Computed values

formula & symmetry & case & experiment & theory & remark & result \\
\hline
HfTiPd4 & P42/mmc & - & - & PET-OMat-S (machine-learned potential) & - & formation energy per atom -0.73 eV atom⁻¹ \\
Rb₂InBiBr₆ & Fm3̄m, #225 & in the unit cell of Rb₂InBiI₆ & - & M06-2X & - & strong-absorption onset (α = 10 μm⁻¹) 4.729 eV; 589 nm reflectivity 7.838 %; real part of the complex refractive index at 589 nm 1.778; optical extinction coefficient at a wavelength of 589 nm 0.000; real part of the complex refractive index at 193 nm 1.948; optical extinction coefficient at a wavelength of 193 nm 1.011 \\
Hf$_3$Co$_8$Cu & R3m, No. 160 & - & - & DFT (r2SCAN) & - & net magnetization 0.80 μB per atom \\
Y3PS2 & C2/c & - & - & DFT (r2SCAN) & - & density of states within about 0.4 eV of the Fermi energy 0.353 states/eV per atom; relative energy E$_{rel}$ (reference: Immm ordering) 0.090 meV/atom \\
TaFeAs & P$\bar{6}$2m, No. 189 & - & - & hybrid DFT (HSE06) & doubtful: it relaxed to a cell whose proportions differ from the given one's by over 8% & V/N 14.5 A^3/atom \\
BTe & Fmm2, No. 42 & +2.25% shear deformation between [010] and [100] & - & DFT (LDA) & - & E(ε) − E(0) 0.653 meV/atom; shear component of the stress tensor 0.452 GPa \\
Ga$_4$AlBAs$_6$ & P3m1, No. 156 & +1% biaxial strain parallel to (11$\bar{2}$0) & - & vdW-DF2 & - & theoretical band gap 0.00 eV \\
PdAgZnAl & P-43m & - & - & AM05 & doubtful: it includes the strain energy of another functional's geometry & relative energy E$_{rel}$ (reference: F$\bar{4}$3m ordering) -7.534 meV/atom \\
TaNbSn$_2$Se$_6$Te$_2$ & P3m1, No. 156 & - & - & rVV10 & - & formation energy per atom -0.39 eV atom⁻¹ \\
In$_3$GaAl$_2$As$_6$ & Cm, No. 8 & +1.2% biaxial strain parallel to (001) & - & DFT (r2SCAN) & - & harmonic mean of the directional hole effective masses 0.137 m_0; median optical excitation energy 4.078 eV; E(ε) − E(0) 2.568 meV/atom; average in-plane stress (tensile positive) 1.359 GPa \\
Sn$_5$C$_3$Ge$_2$ & P3m1, No. 156 & - & - & DFT (r2SCAN) & doubtful: a label or description may not fit the structure that was computed & mean first-shell distance at the Sn site 2.281 Å \\
Fe$_3$Co$_2$Ni$_5$ & P3m1, No. 156 & - & - & MACE-MPA-0 (machine-learned potential) & - & polycrystalline shear modulus in the Voigt-Reuss-Hill approximation 61.12 GPa; E$_{VRH}$ 164.1 GPa; c$_{11}$ 272.6 GPa; c$_{12}$ 148.6 GPa; c$_{13}$ 99.11 GPa; c$_{33}$ 322.1 GPa \\
GaSbO$_4$ & Pnc2, No. 30 & - & - & DFT-PBEsol & - & wavenumber of the lowest-lying optical phonon at the Brillouin zone centre (negative if imaginary) 154.9 1/cm \\
B2 YbZn & - & - & volume = 23.90 Å³/atom (diffraction) & DFT (r2SCAN) & doubtful & V/N 22.3 A^3/atom \\
Si$_2$C$_3$ & C2/m, No. 12 & uniaxially strained by +2% along [100] & - & PBEsol+D3(BJ) & - & theoretical minimum vertical band gap 1.422 eV \\
BaHfSb2O8 & C2/m & +0.75% biaxial strain in the (001) plane & - & hybrid DFT (HSE06) & - & V/N 17.7 A^3/atom \\